Computed values

Crystal; Symmetry; System; Functional; Calculated E_g [eV]; experiment
hexagonal BaCl₂; -; uniaxial [112̄0] strain of -1.5%, laterally clamped; HSE06@PBE; 5.84; -
sinoite (Si₂N₂O); -; (001) biaxial strain, ε_∥ = -2.4%, ε_⊥ = 0; HSE06 hybrid DFT; 6.96; -
wurtzite AlAs; -; -; GW (G0W0@PBEsol); 2.35; AlAs (F-43m): band gap = 2.16 eV
InB₆N₇; Fmm2; -; r2SCAN+rVV10; 3.35; -
ZrSiO₄; Cmmm; -; GW (G0W0@PBEsol); 3.29; ZrSiO4 (phase not stated): band gap = 6.5 eV
cubic GeTe; Fm-3m; -; HSE06 hybrid DFT; 0.29; GeTe (distorted rock salt, R3m): band gap = 0.6 eV
Al₄SbAs₃; P4̄3m; -; PBE+D3(BJ); 0.74; -
MgHgZnS₃; P3m1; -; GGA-PBE; 0.00; -
HfSi₃O₈; C222; -; HSE06 hybrid DFT; 6.65; -
NbOSe; -; 2D form; GGA-PBEsol; 0.00; -
SrCaHf2O6; P4/mmm; at 3 GPa; GGA-PBE; 3.72; -
Sc₂In₃YN₆; Cm; -; PW91; 1.42; -
MgSnO2; P4mm; -; HSE06@PBE; 2.80; -
GaAlO₃; R3; (0001) plane strained biaxially by +2%; GGA-PBEsol; 3.49; GaAlO3 (alloy, R-3c): band gap = 6.45 eV (film, XPS energy-loss onset)
TaWS2Se2; P3m1; -1.2% biaxial strain in the (0001) plane; GGA-PBE; 0.00; -
3C-SiC; F4̄3m; -; HSE06 hybrid DFT; 2.24; band gap = 2.2 eV (3C, bulk)